First-principles data

- SiCN2 in Pmn21, +3% biaxial strain in the (001) plane: PBEsol static dielectric constant 9
- AlMoNbNi in #216: RPA@r2SCAN formation energy -0.1 eV/atom
- Ge4As3PSe4 in P1: rVV10 formation energy -0.1 eV/atom
- Pd5PtV2 in #139: LDA (remark: not the ground state) magnetic moment 0.3 μB/atom
- Sc3O in P6322: r2SCAN+rVV10 formation energy -1.6 eV/atom
- ordered Cd0.25Hg0.25Zn0.5Te in #160: rSCAN (remark: doubtful: it includes the strain energy of another functional's geometry) formation energy -0.4 eV/atom
- Pd5Se2Sn in #139, -1.5% isotropic strain within the (001) plane: r2SCAN+D3(BJ) strain normal to the (001) plane 1.896 %
- CaPtGe in Imm2, at 3 GPa: PBEsol volume 19 Å³/atom [lab value: CaPtGe (Pnma) at ambient pressure: volume = 19.59 Å³/atom (diffraction)]
- ordered RbLiSe0.5Te0.5 in #99: PBEsol density 3.779 g/cm³, mean distance to the nearest neighbour 2.987 Å, lattice constant a 4.730 Å, lattice constant c 7.688 Å, mean distance from the Rb site to its first shell of neighbours 3.672 Å
- Br6Cs2Th in #164: PBEsol formation energy -2.0 eV/atom
- AgAuInY in #216: PBEsol density of states within about 0.2 eV of the Fermi level 0.364 states/eV per atom, shear modulus (Hill average) 27.93 GPa, Young's modulus (Hill average) 76.58 GPa, elastic constant C11 116.6 GPa, elastic constant C12 89.90 GPa, elastic constant C44 45.61 GPa
- Cu2Ge2YZr in #187: HSE06 computed band gap 0.0 eV